DFT results

| Compound | Symmetry | Case | Theory | Result | experimental value |
|---|---|---|---|---|---|
| SiGe | R-3m | -0.5% biaxial strain in the (11-20) plane | GGA-PBEsol | atomic volume 21.1 Å^3/atom | - |
| In2NSb | P3m1 | - | PW91 | density of states within about 0.2 eV of the Fermi energy 0.326 states/eV per atom; mean magnitude of the group velocity on the Fermi surface 4.212 10⁵ m/s | - |
| Cu4In3AlO8 | P2/m | +0.5% uniaxial strain along [001] | r²SCAN | energy relative to the unstrained structure 0.188 meV/atom; uniaxial stress σ (positive in tension) 1.251 GPa | - |
| Na3AlP2 | C2/c | -4.5% biaxial strain in the (001) plane | DFT-LDA | electron effective mass 0.49 m0 | - |
| Pb3STe2 | I4/mmm | -1.6% biaxial strain in the (001) plane | r²SCAN | ε_zz (z normal to the (001) plane) 0.293 % | - |
| WGeSi | Cm | - | PET-OMAD-S (machine-learned potential) | atomic volume 14.1 Å^3/atom | - |
| FeNiTe2 | P-3m1 | -1.5% biaxial strain in the (10-10) plane | GGA-PBEsol | density of states within about 0.2 eV of the Fermi energy 0.921 states/eV per atom; mean magnitude of the group velocity on the Fermi surface 3.096 10⁵ m/s; energy relative to the unstrained structure 5.428 meV/atom; average in-plane stress (tensile positive) -3.331 GPa | - |
| CsRbCl8 | Pc | +0.75% biaxial strain in the (100) plane | MACE-MPA-0 (machine-learned potential) | energy relative to the unstrained structure 0.075 meV/atom; average in-plane stress (tensile positive) 0.035 GPa | - |
| TiMoN | I41md | -2.4% uniaxial strain along [100] | SCAN | density of states within about 0.2 eV of the Fermi energy 0.731 states/eV per atom | - |
| Ta3SnS6 | P63/mcm | - | GGA-PBE | density of states within about 0.4 eV of the Fermi energy 0.253 states/eV per atom | - |
| SnS2 | Fd-3m | - | GW (G0W0@PBE) | theoretical band gap E_g 1.82 eV | SnS2 (CdI2 type, P-3m1): band gap 2.22 eV (single crystal, 300 K, indirect, allowed transitions, optical absorption) |
| trigonal Te | P3221 | +1.6% biaxial strain in the (0001) plane | PET-MAD-S 1.6+D3(BJ) (machine-learned potential) | atomic volume 35.5 Å^3/atom | unstrained Te (P3221): volume 33.77 Å³/atom (diffraction) |
| CaYSbS | P4/mmm | - | GGA-PBEsol | bulk elastic modulus 61 GPa | - |
| PbTiO3 | R3m | - | GW (G0W0@PBE) | theoretical direct band gap 3.751 eV | - |
| ScIn2GaN4 | P3m1 | - | GW (G0W0@PBEsol) | theoretical band gap E_g 1.39 eV | - |
| Cd3SSeTe | Imm2 | - | Stillinger-Weber (force field) | atomic volume 28.6 Å^3/atom | - |